Computed values

HfTi2N3 [P21/m] by SevenNet-l3i5 (machine-learned potential) -> isotropic shear modulus μ (Hill approximation) 130.9 GPa, isotropic Young's modulus in the Voigt–Reuss–Hill (VRH) scheme 337.6 GPa, highest phonon frequency at q = 0 for the cell used in the calculation 558.8 cm-1, energy relative to the ordered P2/m structure -7.838 meV per atom, isotropic Poisson ratio (VRH) 0.289, polycrystalline longitudinal sound velocity 7.227 km/s
WSnSe₄ [#187], (0001)-plane biaxial strain: -1.2% by LAK -> near-Fermi-level density of states (DOS, window half-width ≈ 0.2 eV) 0.259 states/eV per atom
Si₂CGe [#8], (010) biaxial strain, ε_∥ = +2%, ε_⊥ = 0 by PBEsol (remark: doubtful: the k-mesh, or the interpolation on it, may be too coarse) -> near-Fermi-level density of states (DOS, window half-width ≈ 0.2 eV) 0.146 states/eV per atom
VCoSi [#216] by PBE (remark: without LO-TO splitting) -> maximum zone-center phonon frequency (no LO-TO splitting) 355 cm-1
Al₃P₂As [#156], under +6.75% shear between [1-100] and [11-20] by PBE0 -> computed energy band gap 2.27 eV
Zr₂N₂O [#9], keeping the Ti₂N₂O lattice by HSE06 -> computed minimum vertical band gap 3.351 eV
InGaN2 [Pmc21], +1.5% uniaxial strain along [010], other dimensions held by PBE+D4 -> computed minimum vertical band gap 0.442 eV [expt.: In0.5Ga0.5N (alloy, wurtzite, P63mc): band gap = 1.75 eV (film, 295 K, optical absorption)]
EuRhPdAl9 [P-6m2] by PBEsol -> cell volume per atom 18.4 A^3/atom
Mg₂Co₃Ni₃C₂ [#47] by PET-OMat-S (machine-learned potential) -> isotropic shear modulus μ (Hill approximation) 83.93 GPa, isotropic Young's modulus in the Voigt–Reuss–Hill (VRH) scheme 218.7 GPa, isotropic Poisson ratio (VRH) 0.303, polycrystalline longitudinal sound velocity 6.754 km/s, v_t (polycrystal) 3.590 km/s, Debye temperature Θ_D from the average sound velocity 539.5 K
AgAu₇O₄ [#10] by PBEsol -> theoretical density 12.58 g cm⁻³, mean nearest-neighbour distance 2.055 Å, unit-cell parameter a 4.762 Å, cell parameter along the b axis 6.068 Å, lattice parameter c 7.318 Å, conventional unit cell angle β 104.5 °
Ni₂GaBi [#26], uniaxial strain ∥ [001]: -1.2% by LDA -> near-Fermi-level density of states (DOS, window half-width ≈ 0.2 eV) 0.345 states/eV per atom, strain energy 0.530 meV per atom, stress along the uniaxial loading direction (positive for tension) -0.863 GPa
Ge2Si5C5 [P3m1], at 1 GPa by SCAN -> computed energy band gap 0.00 eV
LiIr₂Sn [#225] by PET-MAD-S 1.6 (machine-learned potential) -> cell volume per atom 14.6 A^3/atom
MgAl2O4 [Imma], +2.4% biaxial strain in the (010) plane, other dimensions held by PBE -> computed minimum vertical band gap 4.162 eV
ordered Pd₂In₀.₅Ga₀.₅ [#187] by MACE-MPA-0 (machine-learned potential) -> isotropic shear modulus μ (Hill approximation) 23.47 GPa, isotropic Young's modulus in the Voigt–Reuss–Hill (VRH) scheme 66.50 GPa, single-crystal elastic constant C11 187.9 GPa, single-crystal elastic constant C12 159.3 GPa, single-crystal elastic constant C13 74.73 GPa, single-crystal elastic constant C33 212.7 GPa
CdZrO₃ (cadmium zirconate) [#161], (10-10)-plane biaxial strain: -0.5% by MACE-MPA-0+D3(BJ) (machine-learned potential) -> strain energy 0.464 meV per atom, average in-plane stress (tensile positive) -1.113 GPa
PbO (plumbous oxide), freestanding sheet, biaxial strain ε_∥ = +3% by PBEsol -> electron affinity χ 2.26 eV
TiSn2S4Se2 [P-3m1], +1.6% biaxial strain in the (0001) plane by LDA (remark: doubtful: the gap is so narrow that the bands may be crossed or inverted) -> computed energy band gap 0.11 eV
ordered Mg₀.₅Zn₀.₅O [#156], uniaxial strain ∥ [0001]: +1% by rigid-ion Morse (force field) -> cell volume per atom 11.9 A^3/atom
Cd₂MgS₃ [#156] by PBE0@PBE -> computed minimum vertical band gap 3.283 eV
Al₅GaAs₄Sb₂ [#1] by PBE -> m_e* 0.08 m_e
LuDyFe₄ [#216], (001)-plane biaxial strain: +1.2% by PBEsol -> cell volume per atom 14.6 A^3/atom
Ba₂SbTaO₆ [#123] by r²SCAN -> cell volume per atom 15.1 A^3/atom
ordered CdIn₀.₅Ga₁.₅O₄ [#166], (0001)-plane biaxial strain: -1.2% by HSE06@PBE -> computed minimum vertical band gap 2.973 eV